Simulation summary

rSCAN predicts that spinel MnCr₂O₄ has a largest spin moment on one atom of 4.354 μB. PET-OMat-S (machine-learned potential) predicts that Ni6SbSe2 (I4mm) has a volume of 14 Å³ per atom. PBE+D3(BJ) predicts that AlB5P6 (Amm2) has a calculated smallest direct gap of 0.860 eV. DFT (PBEsol) predicts that rhombohedral GeTe (under biaxial strain of -0.8% in the (0001) plane) has a lowest optical phonon at the zone centre (negative if imaginary) of 83.80 cm⁻¹. DFT (PBE) gives Ba₂TiTaO₆ (P4/mmm) (under biaxial strain of -1% in the (100) plane) a density of states within about 0.2 eV of the Fermi level of 0.227 states/eV per atom, an energy relative to the unstrained cell of 3.020 meV/atom and a mean in-plane stress, positive in tension of -3.549 GPa. Stillinger-Weber (force field) gives Zn₂SSe (P3m1) (under biaxial strain of -1.5% in the (0001) plane) a volume of 21 Å³ per atom. DFT (PBE) predicts that Zr₂VCN₂ (P3̄m1) (at the lattice parameters of Ti₂VCN₂) (remark: doubtful) has a resistivity times mean free path, ρλ (along c) of 13.92 10⁻¹⁶ Ω m². DFT (PBEsol) predicts that ScGa₂AlO₆ (R3) (under biaxial strain of -2.25% in the (0001) plane) has a volume of 10 Å³ per atom. DFT (PBEsol) gives Ag₃Sb (Pmmn) (under biaxial strain of +3% in the (010) plane) a longest distance from Sb to its first shell of neighbours of 3.106 Å and a strain normal to the (010) plane of -2.884 %. hybrid DFT (HSE06) predicts that ScZnAlC₂ (P4̄m2) has a calculated band gap of 1.5 eV. PBE+D3(BJ) predicts that WMo₂S₆ (Cm) (ε_[010] = -0.75%, uniaxial) has a longest distance from W to its first shell of neighbours of 2.402 Å and a mean transverse strain of 0.161 %. DFT (PBEsol) predicts that Ba₄AlGa₃Si₄H₄ (P3m1) has a mean electron effective mass of 0.30 electron masses. DFT (PBEsol) predicts that GaAlAs₂ (P3m1) (under biaxial strain of -1.6% in the (0001) plane) (remark: without LO-TO splitting) has a highest zone-center phonon frequency of 365 cm⁻¹. DFT (PBEsol) predicts that α-cristobalite GaPO₄ (ε_[010] = -0.8%, uniaxial) has a calculated band gap of 4.6 eV. Experimentally, unstrained GaPO4 (P3121) has a band gap of 7.1 eV. rev-vdW-DF2 predicts that PbSnZnSe3 (P3m1) (remark: doubtful) has a density of states within about 0.2 eV of the Fermi level of 0.042 states/eV per atom. PET-MAD-S 1.6 (machine-learned potential) predicts that RbOs₂O₆ β-pyrochlore (ε_[001] = +1.5%, uniaxial) has a volume of 14 Å³ per atom. Experiment gives unstrained RbOs2O6 (Fd-3m) a volume of 14.37 Å³/atom (300 K, diffraction). LDA (VWN) gives 6R-TaS₂ (initial space group R3m, form 2) a density of states within about 0.2 eV of the Fermi level of 0.538 states/eV per atom. DFT (r2SCAN) gives Si5C3Ge2 (I-4m2) a density of states within about 0.2 eV of the Fermi level of 0.168 states/eV per atom. DFT-LDA gives MgCd₂S₃ (P6₃mc) (under biaxial strain of +1% in the (101̄0) plane) a calculated smallest direct gap of 1.287 eV. DFT (PBE) predicts that Ta2NbMoCo8 (P3m1) (+1.6% uniaxial strain along [0001], other dimensions held) has a mean distance to the nearest neighbour of 2.493 Å, a shortest distance from Ta to its first shell of neighbours of 2.748 Å and a longest distance from Ta to its first shell of neighbours of 2.977 Å. HSE03 predicts that B20 FeSi (ε_[111] = -1.6%, uniaxial) (remark: doubtful: the step to a band edge, which was taken from another method's bands, may not hold here) has a calculated band gap of 1.2 eV. When unstrained FeSi (P213) is measured, the band gap is 0.06 eV (electrical transport). DFT (PBEsol) predicts that WSiC2 (P-4m2) has a density of states within about 0.2 eV of the Fermi level of 0.683 states/eV per atom and a mean Fermi velocity of 3.989 10⁵ m/s. DFT (r2SCAN) gives SrGa₂Se₄ (Cccm) (under biaxial strain of +2.4% in the (010) plane) a mean electron effective mass of 0.41 electron masses. DFT-LDA gives a sheet of WVS4 (on the lattice of WMoS4) a work function of 6.2 eV.